## Rb6Ag6SbSe17 [C2]
DFT (PBEsol) results
largest local spin magnetic moment μ_spin: 0.259 μB

## trigonal AgF6Ru [P-31c]
TM results
largest local spin magnetic moment μ_spin: 2.011 μB

## monoclinic potassium metatantalate (KTaO3) [C2/m], neutral O-site vacancy (site 2 of 3), 30-atom cell
DFT (r2SCAN) results
remark: doubtful: differences from other cells or methods may come from unequal k-meshes, smearings or other settings
largest local spin magnetic moment μ_spin: 0.433 μB

## tetragonal GaMoO4 [I41md]
hybrid DFT (HSE06) results
largest local spin magnetic moment μ_spin: 0.623 μB

## tetragonal uranium oxide telluride (UOTe) [P4/nmm]
PBEsol+U results
largest local spin magnetic moment μ_spin: 1.730 μB
expt.: ordered moment = 2.7 μB (tetragonal, for U, neutron diffraction)

## rhombohedral CoF6Li2Mg [R3]
MS0 results
largest local spin magnetic moment μ_spin: 2.781 μB

## monoclinic Br2Cl2CuRb2 [P21/c]
hybrid DFT (HSE06) results
remark: doubtful
largest local spin magnetic moment μ_spin: 0.552 μB

## monoclinic HfO6V2(110) slab [C2/m], 6.5 Å film
AM05 results
largest local spin magnetic moment μ_spin: 1.059 μB

## monoclinic Br2CoH4O2 [C2/m]
PBEsol+SOC results
largest local spin magnetic moment μ_spin: 2.482 μB
largest magnitude of the atomic orbital moment μ_L: 0.198 μB

## GePtSi2Zr2, (100) thin film, about 8 Å thick (on the ordered crystal's own axes), with Ti for the outermost Ge
HSE12 results
largest local spin magnetic moment μ_spin: 1.322 μB

## monoclinic Cs2MnP2Se6 [P21/c]
mTASK results
largest local spin magnetic moment μ_spin: 4.627 μB

## GaAl7P3As5 [Pm], neutral As vacancy (site 4 of 5), 32-atom cell
DFT (PBEsol) results
largest local spin magnetic moment μ_spin: 0.086 μB

## rhombohedral Al4As7In4P [R3m], neutral In-site vacancy (site 1 of 4), 48-atom cell
DFT (r2SCAN) results
largest local spin magnetic moment μ_spin: 0.415 μB

## monoclinic molybdenum(IV) bromide (MoBr4) [C2/m]
mBEEF results
largest local spin magnetic moment μ_spin: 0.941 μB

## trigonal O6Ti2W(10-10) slab [P-31m], 4.3 Å film
hybrid DFT (HSE06) results
largest local spin magnetic moment μ_spin: 0.494 μB

## rhombohedral MnS6TiZr2 [R3]
HSEsol results
remark: doubtful
largest local spin magnetic moment μ_spin: 4.266 μB

## trigonal potassium indium double tungstate (KInW2O8) [P-3m1], neutral H interstitial, 36-atom cell
DD-r2SCANH results
remark: doubtful: the result may have an error that comes from the set-up or the analysis
largest local spin magnetic moment μ_spin: 0.403 μB

## trigonal chromium thiochloride (CrSCl) [P3m1]
PBEsol+SOC results
largest local spin magnetic moment μ_spin: 2.959 μB
largest magnitude of the atomic orbital moment μ_L: 0.019 μB

## tetragonal CeMg4NdSi4 [I4/mmm]
SOGGA results
largest local spin magnetic moment μ_spin: 3.068 μB
enthalpy of mixing ΔH_mix from the P4/mmm end members Mg2CeSi2 and Mg2NdSi2: 22.01 meV per atom

## CsKMgPb [P21/m], Li substituting for Mg, 1 in 8
DFT (r2SCAN) results
remark: doubtful: the result may have an error that comes from the set-up or the analysis
largest local spin magnetic moment μ_spin: 0.139 μB

## tetragonal Co5Ga4Mg(101) slab [P4/mmm], 11.2 Å film
GAM results
largest local spin magnetic moment μ_spin: 1.796 μB

## AuCoF6 [P-1], sheet, 1 layer
PBEsol+SOC results
largest local spin magnetic moment μ_spin: 2.948 μB
largest magnitude of the atomic orbital moment μ_L: 0.097 μB

## rhombohedral B2NiO6Si [R-3]
DFT (PBEsol) results
largest local spin magnetic moment μ_spin: 1.624 μB

## MnC2N2S2 [P-1]
HLE17 results
largest local spin magnetic moment μ_spin: 4.546 μB
expt.: MnC2N2S2 (C2/m): ordered moment = 4.02 μB (for Mn, at 1.5 K, by neutron diffraction, on a powder)